DFT results

cadmium metaarsenate (CdAs2O6) (#162)
functional: PBEsol
remark: without LO-TO splitting
highest zone-center phonon frequency: 723 cm⁻¹

wurtzite zinc sulfide, +1% biaxial strain in the (0001) plane
functional: PBEsol
volume: 19.5 Å³ per atom
measured: unstrained ZnS (P63mc): volume 19.81 Å³/atom (diffraction)

InAuPdAg (#156)
functional: PBEsol
elastic constant C44: 39.18 GPa
Drude plasma energy (mean over directions): 6.233 eV
Drude plasma energy (in the basal plane): 6.335 eV
Drude plasma energy (along c): 6.022 eV
resistivity times mean free path, ρλ (mean over directions): 12.83 10⁻¹⁶ Ω m²
resistivity times mean free path, ρλ (in the basal plane): 12.74 10⁻¹⁶ Ω m²

γ-copper(I) iodide (#216)
functional: GFN1-xTB (tight binding)
mean electron effective mass: 0.16 electron masses
measured: electron mass 0.3 m_e (quoted handbook value)

rutile-type palladium(II) fluoride (#136)
functional: PBEsol
remark: doubtful
mean distance to the nearest neighbour: 2.089 Å

γ-titanium aluminide (#123), at 10 GPa
functional: r2SCAN
remark: without LO-TO splitting
highest zone-center phonon frequency: 355 cm⁻¹

LiHgN (#216)
functional: PET-OMAD-S (machine-learned potential)
volume: 13.2 Å³ per atom

cubic YSn3
functional: r2SCAN
mean Fermi velocity: 7.611 10⁵ m/s
shear modulus (Hill average): 19.21 GPa
Young's modulus (Hill average): 52.30 GPa
elastic constant C11: 76.68 GPa
elastic constant C12: 55.85 GPa
elastic constant C44: 28.92 GPa

sodium oxide (Na2O) (#225)
functional: LDA
bulk modulus: 58 GPa
measured: bulk modulus 55.6 GPa (synchrotron powder X-ray diffraction in a diamond anvil cell)

fluorite-type platinum dialuminide (#225)
functional: PBEsol
density: 8.067 g/cm³
mean distance to the nearest neighbour: 2.553 Å
lattice constant a: 5.897 Å
mean distance from the Pt site to its 8 nearest neighbours: 2.553 Å
measured: density 7.963 g/cm³ (X-ray), a = 5.92 Å (cF12)

rock-salt niobium carbide, +2.4% uniaxial strain along [110]
functional: MEAM (force field)
lowest optical phonon at the zone centre (negative if imaginary): 498.4 cm⁻¹

zinc-blende BP (F-43m), -4.5% biaxial strain in the (111) plane
functional: PBEsol
mean electron effective mass: 0.34 electron masses
measured: unstrained BP (zincblende, F-43m): electron mass 0.67 m_e (300 K)

defect chalcopyrite zinc gallium telluride (#82)
functional: PBEsol
elastic constant C44: 29.07 GPa
highest zone-centre vibration of the computed cell: 213.9 cm⁻¹
Poisson's ratio (Hill average): 0.243
longitudinal speed of sound in a polycrystal: 3.329 km/s
transverse speed of sound in a polycrystal: 1.939 km/s
elastic Debye temperature: 207.1 K

rock-salt strontium telluride (#225)
functional: PBE
remark: without LO-TO splitting
highest zone-center phonon frequency: 111 cm⁻¹

RhAl3 (#221)
functional: PET-OMAD-S (machine-learned potential)
volume: 14.2 Å³ per atom

rorisite (CaFCl)
functional: PBEsol
volume: 16.6 Å³ per atom
measured: volume 17.23 Å³/atom (diffraction)

InGa2Sb3 (I-4m2)
functional: PET-OMAD-S (machine-learned potential)
shear modulus (Hill average): 22.87 GPa
Young's modulus (Hill average): 58.66 GPa
elastic constant C11: 81.62 GPa
elastic constant C12: 18.24 GPa
elastic constant C13: 34.74 GPa
elastic constant C33: 66.06 GPa

TaMo3 (Cmmm)
functional: PBEsol
density of states within about 0.2 eV of the Fermi level: 0.467 states/eV per atom
mean Fermi velocity: 7.157 10⁵ m/s
Drude plasma energy (mean over directions): 7.204 eV
resistivity times mean free path, ρλ (mean over directions): 8.382 10⁻¹⁶ Ω m²

HgMgS2 (#156)
functional: PET-MAD-S 1.6 (machine-learned potential)
bulk modulus: 56 GPa

AuCu3-type LuPt3
functional: optB86b-vdW
remark: doubtful
mean Fermi velocity: 3.894 10⁵ m/s

cubic perovskite cesium cadmium fluoride, +2% biaxial strain in the (001) plane
functional: PET-OMat-S (machine-learned potential)
volume: 19.5 Å³ per atom

MoAg (#129)
functional: AM05
density of states within about 0.2 eV of the Fermi level: 0.769 states/eV per atom
mean Fermi velocity: 4.049 10⁵ m/s

Hf3AlB8 (#191)
functional: optB88-vdW
remark: doubtful: it includes the strain energy of another functional's geometry
formation energy: -0.73 eV per atom

rhombohedral germanium telluride
functional: r2SCAN
volume: 27.9 Å³ per atom
measured: GeTe (Fm-3m): volume 26.81 Å³/atom (diffraction)